## dyscrasite (Ag$_{3}$Sb) [Pmm2]
PBE results
N(E) within ~0.2 eV of E$_{F}$: 0.275 states/eV per atom
mean Fermi speed: 9.234 10⁵ m/s

## cubic rhenium(VI) oxide, -1.5% uniaxial strain along [110]
PBEsol results
remark: doubtful
N(E) within ~0.2 eV of E$_{F}$: 0.216 states/eV per atom

## AgAl [P4/nmm]
PBEsol results
N(E) within ~0.2 eV of E$_{F}$: 0.385 states/eV per atom
mean Fermi speed: 8.826 10⁵ m/s
direction-averaged Drude plasma frequency: 8.318 eV
Drude plasma frequency for light polarized in the basal plane: 8.892 eV
intraband plasma frequency ω$_{p}$ (E ∥ c): 7.029 eV
product of resistivity and electron mean free path, averaged over directions: 7.796 10⁻¹⁶ Ω m²

## B1 zirconium(III) nitride, at 10 GPa
PBEsol results
N(E) within ~0.2 eV of E$_{F}$: 0.313 states/eV per atom
mean Fermi speed: 10.69 10⁵ m/s
direction-averaged Drude plasma frequency: 9.157 eV
product of resistivity and electron mean free path, averaged over directions: 6.426 10⁻¹⁶ Ω m²
expt.: ZrN (Fm-3m): plasma energy = 8.07 eV (film, 295 K, Drude-Lorentz fit to published optical spectra)